DFT results

Formula  Symmetry  System  Method  Remark  Result  experiment
MnRuNiAl  F$\bar{4}$3m, #216  -  PET-OMat-S (machine-learned potential)  -  shear modulus (Hill average) 85.04 GPa; Young's modulus (Hill average) 222.2 GPa; elastic constant C11 256.7 GPa; elastic constant C12 158.3 GPa; elastic constant C44 122.7 GPa; Poisson's ratio (Hill average) 0.306  -
VNi$_{2}$Zn  P4/mmm, #123  -  PET-OMat-S (machine-learned potential)  -  elastic constant C44 107.9 GPa; Poisson's ratio (Hill average) 0.305; longitudinal speed of sound in a polycrystal 5.762 km/s; transverse speed of sound in a polycrystal 3.054 km/s; elastic Debye temperature 444.4 K  -
VS2  R3m  -  r2SCAN+D3(BJ)  -  volume 17 Å³ per atom  -
CuHg$_{2}$InTe$_{4}$  Cm, #8  -  r²SCAN  -  shear modulus (Hill average) 16.45 GPa; Young's modulus (Hill average) 43.67 GPa; Poisson's ratio (Hill average) 0.328; longitudinal speed of sound in a polycrystal 3.049 km/s; transverse speed of sound in a polycrystal 1.544 km/s; elastic Debye temperature 161.0 K  -
CaIrPtSi$_{2}$  I$\bar{4}$m2, #119  -  r²SCAN  -  formation energy -1.0 eV per atom  -
Fe3Si  Fm-3m  -1.2% uniaxial strain along [110]  HSE06  -  volume 12 Å³ per atom  unstrained Fe3Si (Fm-3m): volume 11.24 Å³/atom (diffraction)
RhAg4  I4/m  +1.2% uniaxial strain along [001]  PBEsol  without LO-TO splitting  highest zone-center phonon frequency 182 cm⁻¹  -
Sc$_{6}$AlN$_{7}$  Immm, #71  +0.8% biaxial strain parallel to (001)  HSE06  without LO-TO splitting  highest zone-center phonon frequency 725 cm⁻¹  -
CaRu2C2  Fddd  -  PBEsol  -  lowest optical phonon at the zone centre (negative if imaginary) 93.91 cm⁻¹; electron-phonon coupling constant λ 0.221; electrons' mean free path at 300 K 10.97 nm  -
CdYZn4  P6/mmm  -  MACE-MPA-0 (machine-learned potential)  -  lowest optical phonon at the zone centre (negative if imaginary) 76.87 cm⁻¹  -
ordered Mg$_{0.5}$Cd$_{0.5}$S  Pmmn, #59  -  r²SCAN  -  lowest optical phonon at the zone centre (negative if imaginary) 64.47 cm⁻¹; mean lattice thermal conductivity at 300 K 3.502 W/(m K); mean lattice thermal conductivity at 300 K with a single isotope of each element 3.520 W/(m K)  -
half-Heusler ZrRhSb  -  constrained to the NbRhSb lattice  r²SCAN  -  calculated smallest direct gap 2.381 eV  -
PtPd$_{2}$Cd  P4/mmm, #123  -  r2SCAN-L  -  volume 16 Å³ per atom  -
AgCd$_{2}$GaO$_{4}$  I$\bar{4}$2m, #121  -  MACE-MPA-0 (machine-learned potential)  without LO-TO splitting  highest zone-center phonon frequency 588 cm⁻¹  -
ZrSSe  P3m1, #156  +3% biaxial strain parallel to (0001)  LDA  -  energy relative to the unstrained cell 16.95 meV/atom; mean in-plane stress, positive in tension 4.125 GPa  -
BeAg2SnS4  I-42m  -  HSE06  doubtful: it includes the strain energy of another functional's geometry  formation energy -0.5 eV per atom  -